Calculated properties

PBE gives monoclinic FeNiP$_4$ (P2$_1$) a ΔE$_f$ of -0.5 eV per atom.
HSE06 predicts that monoclinic AgSCN (C2/c) has a calculated band-gap energy of 3.5 eV. Experiment gives AgSCN (C2/c) a band gap of 3.4 eV (powder, nanostructure, diffuse reflectance).
anisotropic Eliashberg theory in r2SCAN predicts that Hf3Tc3ZnGe2 (P-62m) has an anisotropic Migdal–Eliashberg critical temperature T$_c$ calculated with r²SCAN of 4.1 K.
r2SCAN gives rhombohedral ScMg$_7$ (R$\bar{3}$m) a mass per unit volume of 1.98 g/cm^3, an energy above the convex hull of competing phases of 16 meV per atom, an E$_{coh}$ of 2.00 eV per atom and a DOS at E$_F$ of 0.46 per eV per atom.
r2SCAN+D4 gives orthorhombic YSeBr (Pmmn) a min. optical phonon freq. (Γ point) of 51 cm-1 and a highest zone-centre vibrational frequency including the LO shift of 263 cm-1.
r2SCAN+rVV10 gives InI3 (R-3) a ΔE$_f$ of -0.6 eV per atom. Experiment gives InI3 (P21/c) a formation enthalpy of -56.5 kcal/mol, or -0.613 eV/atom (298 K).
r2SCAN gives skutterudite CeFe4P12 a shear modulus of 145 GPa and a Young's modulus E of 339 GPa.
r2SCAN+rVV10 gives orthorhombic YAlC (Cmcm) a solar absorptance of a flat surface of 52 %, a plasmonic FOM (−Re ε/Im ε) at 633 nm of 0.00, a reflectance at 633 nm of 42 %, a daylight transmittance at a film thickness of 10 nm of 30 % and a difference in reflectivity between polarization directions at a wavelength of 633 nm of 3 points.
r2SCAN predicts that rhombohedral BiWN$_3$ (R3c) has a V/N of 13 A^3/atom.
PBEsol predicts that A15 Zr$_3$Au has a room-temperature resistivity of 47 μΩ cm.
r2SCAN predicts that trigonal Rb$_2$PtF$_6$ (P$\bar{3}$m1) has a mass per unit volume of 5.45 g/cm^3, an energy above the convex hull of competing phases of -73 meV per atom and an E$_{coh}$ of 3.77 eV per atom.
r2SCAN, averaged at 300 K predicts that CsBa2Ta3O10 (P4/mmm) has a mean hole effective mass m$_h$* of 1.97 m₀.
r2SCAN gives KPtAg (P4/mmm) (remark: the magnetic order is undecided) a maximum atomic magnetic moment μ$_{max}$ of 0.25 μB, a μ_0M_s of 0.04 T, an absolute value of the spin polarization at E$_F$ of 82 % and a min(E$_{non}$-FM) − E$_{FM}$ of 1 meV per magnetic atom.
PBEsol gives cubic CoNiBe$_2$ (Fm$\bar{3}$m) a V/N of 8 A^3/atom.
r2SCAN gives monoclinic Ba$_2$AuO$_3$ (C2/m) a magnetic moment per atom of 0.0 μB/atom.
r2SCAN gives trigonal La$_6$YTh (P3m1) a V/N of 36 A^3/atom.
r2SCAN+rVV10 gives Mo2Se3S (P3m1) a static dielectric constant κ of 13.
HSE06 gives rhombohedral Na$_2$PbSnF$_6$ (R3) a calculated smallest direct gap of 4.90 eV.
PBE predicts that YBiTe (P4/nmm) has a V/N of 30 A^3/atom.
r2SCAN gives orthorhombic ThMn$_2$Al$_5$ (Immm) a current spin polarization of 32 %, a minimum plasma energy ħω_p over all directions of 3.36 eV, a free-carrier plasma frequency along the direction where it is highest of 4.24 eV, a bulk resistivity times mean free path, ρ$_{0λ}$ of 17.0 10⁻¹⁶ Ω m², a ρ × λ (best axis) of 15.3 10⁻¹⁶ Ω m² and a (ρλ)_max (worst axis) of 22.2 10⁻¹⁶ Ω m².
PBE0 predicts that pyrochlore Y$_2$Ti$_2$O$_7$ has a V/N of 12 A^3/atom. When Y2Ti2O7 (Fd-3m) is measured, the volume is 11.70 Å³/atom (293 K, diffraction).
r2SCAN predicts that tetragonal BaCaSnS$_4$ (I$\bar{4}$) has an electron effective mass in the lightest direction of 1.93 m₀, a heaviest principal electron mass of 2.82 m₀, an electron density-of-states effective mass of 2.73 m₀, a vertical energy gap from the conduction band edge to the next band up of 1.50 eV, a smallest splitting between the lowest and next conduction bands near the conduction band minimum of 0.60 eV and a m$_h$* along the lightest direction of 0.64 m₀.
r2SCAN+rVV10 predicts that orthorhombic Li$_2$PtSe$_2$ (Cmc2$_1$) has a wavenumber of the softest optical phonon of 23 cm-1, a highest zone-centre vibrational frequency including the LO shift of 418 cm-1 and a summed width of the hyperbolic frequency windows of 201 cm-1.
r2SCAN+rVV10 predicts that CsNiTaSe3 (Cmcm) (no spin) has a mass per unit volume of 7.02 g/cm^3, an E$_{coh}$ of 4.62 eV per atom and a DOS at E$_F$ of 0.251 per eV per atom.